TaAs [I41md]
functional: PBEsol
volume: 17 Å³ per atom

high-temperature LaBO3, under uniaxial strain of -1% in the [001] direction
functional: PET-MAD-S 1.6 (machine-learned potential)
volume: 13 Å³ per atom
expt.: unstrained LaBO3 (P21/m): volume = 12.86 Å³/atom (diffraction)

NbW3S8 [Pmm2]
functional: PBE+D3(BJ)
volume: 18 Å³ per atom

Ga3PAs2 [P3m1]
functional: GFN1-xTB (tight binding)
volume: 23 Å³ per atom

CrMoN2 [Pmm2], biaxial ε∥ = -1%, (001) plane
functional: SevenNet-0 (machine-learned potential)
volume: 9 Å³ per atom

HfSnSe4 [P-3m1]
functional: LDA
volume: 24 Å³ per atom

NbP [I41md]
functional: PBE
volume: 16 Å³ per atom

orthorhombic CaTiO3 [Pnma], under uniaxial strain of -0.5% in the [001] direction
functional: WC
volume: 11 Å³ per atom
expt.: unstrained CaTiO3 (Pnma): volume = 11.17 Å³/atom (diffraction)